Experiment gives BN (F-43m) a volume of 5.91 Å³/atom (diffraction). We ran DFT (LDA) on r-boron nitride and found that its mean atomic volume is 9 Å3/atom.

We ran PET-OMat-S (machine-learned potential) on monoclinic Sn₂GeTe₃ (C2/m, monoclinic) and found that its mean atomic volume is 31 Å3/atom.

We ran DFT-PBEsol on Cs3As2I9 (P-3m1) and found that its mean atomic volume is 41 Å3/atom.

As measured, GaP (F-43m) has a volume of 20.24 Å³/atom (diffraction). We ran PBEsol+D3 on zinc-blende GaP (F-43m) and found that its mean atomic volume is 20 Å3/atom.